DFT results

Task: estimate the r2SCAN result for AsInS2Te in Imm2, orthorhombic (at the lattice parameters of ScInS2Te).
Answer: computed band gap 0.63 eV

Task: estimate the GW (G0W0@PBE) result for BaF2 in Fm-3m, cubic (at the lattice parameters of SrF2).
Answer: computed band gap 10.32 eV
When unstrained BaF2 (fluorite, Fm-3m) is measured, the band gap is 10.59 eV (low temperature).

Q: What does r2SCAN give for ZrTiGe2 in P-6m2?
A: The computed band gap is 0.00 eV.

Task: estimate the PBE0@PBE result for HCdOCl in P63mc, hexagonal (+2.4% axial strain in the [11-20] direction).
Answer: computed band gap 4.56 eV

Q: What does PBE give for Al2TaNbO8 in Cm, monoclinic (+2% axial strain in the [100] direction)?
A: The computed band gap is 3.03 eV.

Task: estimate the PBEsol result for AlInGa4P4As2 in Cm (+1% biaxial strain in the (100) plane).
Answer: computed band gap 1.02 eV

Task: estimate the PBE0@PBE result for chalcopyrite AgAlSe2 ((100) in-plane biaxial strain of -3%).
Answer: computed band gap 2.84 eV
In experiments on unstrained AgAlSe2 (I-42d), the band gap is 2.55 eV.

Task: estimate the HSE06@PBE result for greenockite (CdS) (shear strain of +4.5% between the [11-20] and [0001] directions).
Answer: computed band gap 1.91 eV
When unstrained CdS (P63mc) is measured, the band gap is 2.4 eV (295 K).